Calculated properties

r2SCAN gives magnesium orthogermanate (P-3m1, no. 164) a volume of 11.0 Å³/atom. As measured, Mg2GeO4 (Fd-3m) has a volume of 10.01 Å³/atom (diffraction).
r2SCAN gives ScFe6Sn6 (P6/mmm) a volume of 17.1 Å³/atom.
HSE06 predicts that SrV4O9 (P4/n) has a volume of 13.6 Å³/atom. When it is measured, the volume is 13.19 Å³/atom (diffraction).
r2SCAN predicts that MgBe2Se3 (Fdd2) has a volume of 19.9 Å³/atom.
r2SCAN gives LuFe$_4$Al$_8$ (I4/mmm, no. 139) a volume of 14.4 Å³/atom. Experimentally, it has a volume of 14.77 Å³/atom (diffraction).
r2SCAN predicts that Cu2V6O15 (P-1) has a volume of 11.6 Å³/atom.
r2SCAN+U predicts that NaMo$_2$(P$_2$O$_7$)$_2$ (P1, no. 1) has a volume of 13.1 Å³/atom.
r2SCAN predicts that AgZn$_2$BO$_4$ (I-42m, no. 121) has a volume of 10.4 Å³/atom.
r2SCAN gives Rh7Pt (Fm-3m) a volume of 13.9 Å³/atom.
r2SCAN gives Ba$_2$CaO$_3$ (Fddd, no. 70) a volume of 18.7 Å³/atom.
HSE06 gives Ag$_2$Ga$_2$Se$_3$S (C2, no. 5) a volume of 24.2 Å³/atom.
r2SCAN+rVV10 predicts that K3TeCl (P21/m) has a volume of 38.9 Å³/atom.
r2SCAN+U predicts that stannite copper manganese tin sulfide has a volume of 20.7 Å³/atom.
r2SCAN+rVV10 predicts that BiSb$_3$Se$_6$ (Pmc2$_1$, no. 26) has a volume of 28.1 Å³/atom.
r2SCAN predicts that Sr$_2$BeO$_3$ (C2/c, no. 15) has a volume of 14.7 Å³/atom.
r2SCAN predicts that Cu$_2$CoGeSe$_4$ (I-4, no. 82) has a volume of 21.3 Å³/atom.